{"formula": "(110) rocksalt PbSe surface", "case": "6.6 Å film", "xc": "RPBE", "WF [eV]": 4.21}
{"formula": "InPS4", "sg": "No. 82", "case": "neutral sulfur self-interstitial, 30-atom cell", "xc": "HSE06@PBE", "computed widest DOS gap near the Fermi level EF [eV]": 2.907, "computed energy separation between the highest filled and lowest empty states [eV]": 2.907, "expt.": "undoped InPS4 (I-4): band gap 3.44 eV"}
{"formula": "CoPdNiSi6", "sg": "Imm2", "case": "(100) surface, 5.7 Å film", "xc": "GGA-PBEsol", "surface formation energy [J/m²]": 1.54}
{"formula": "(100) tetragonal HfO2 surface", "case": "9.0 Å film", "xc": "LDA", "remark": "doubtful: it includes the strain energy of another functional's geometry", "surface formation energy [J/m²]": 1.95}
{"formula": "TaNb2V3N6", "sg": "P31m", "xc": "PET-MAD-S 1.6 (machine-learned potential)", "formation enthalpy [eV atom⁻¹]": -1.01}
{"formula": "MgInAlO4", "sg": "R3m", "case": "(11-20) surface, 5.0 Å film", "xc": "PBE+D3(BJ)", "electron affinity χ [eV]": 3.88}
{"formula": "Li8SbAsV2O12", "sg": "No. 5", "xc": "AM05+U", "remark": "not the ground state", "magnetic moment per atom [Bohr magnetons per atom]": 0.17}
{"formula": "SnGe2N4", "sg": "No. 11", "xc": "SevenNet-l3i5 (machine-learned potential)", "shear modulus (VRH average) [GPa]": 50.71, "polycrystalline Young's modulus (Hill) [GPa]": 136.3, "largest normal-mode wavenumber at the simulation cell's Brillouin-zone center [cm⁻¹]": 837.7, "Sn3N4–Ge3N4 mixing energy (P63/m endmembers as reference) [meV atom⁻¹]": 29.75}
{"formula": "C54 TiSi2", "sg": "No. 70", "xc": "MACE-MPA-0 (machine-learned potential)", "atomic volume [Å³/atom]": 14.0, "expt.": "volume 14.14 Å³/atom (diffraction)"}
{"formula": "(10-10) NaHg2 surface", "sg": "No. 191", "case": "17.9 Å film", "xc": "PW91", "remark": "doubtful: it includes the strain energy of another functional's geometry", "surface formation energy [J/m²]": 0.39}
{"formula": "Sn2Pt2S7Se", "sg": "Cm", "case": "sheet, 1 layer", "xc": "PBE+D3(BJ)", "computed smallest direct gap [eV]": 1.834}
{"formula": "W3GeSi5", "sg": "No. 42", "xc": "GGA-PBE", "unit-cell edge length a [Å]": 4.598, "b [Å]": 13.79, "cell parameter along the c axis [Å]": 7.941, "density [g cm⁻³]": 10.08, "average nearest-neighbor distance [Å]": 2.613, "minimum nearest-neighbour distance [Å]": 2.597}
{"formula": "Zr3TaC4", "sg": "No. 166", "case": "neutral zirconium vacancy (site 2 of 2), 32-atom cell, from the pure elements", "xc": "GGA-PBEsol", "E_f [eV]": 9.24}
{"formula": "Sn2TeSSe2", "sg": "No. 10", "xc": "PBE+D3(BJ)", "atomic volume [Å³/atom]": 26.1}
{"formula": "BiAs", "sg": "R3m", "case": "neutral B interstitial, 32-atom cell, As-rich", "xc": "GGA-PBEsol", "E_f [eV]": 2.68}
{"formula": "Ga6P5As", "sg": "P3m1", "xc": "SCAN", "computed widest DOS gap near the Fermi level EF [eV]": 1.650, "computed energy separation between the highest filled and lowest empty states [eV]": 1.650}